First-principles data

ZrO2 (Pca21, No. 29) / PET-OMAD-S (machine-learned potential) / mean atomic volume 11.2 A^3/atom [measured: volume = 11.28 Å³/atom (diffraction)]
Hf2Ti3Mo3N8 (Pm, No. 6) / PBE / shortest N nearest-neighbour distance 2.068 angstrom / longest center-to-vertex distance in the N coordination polyhedron 2.537 angstrom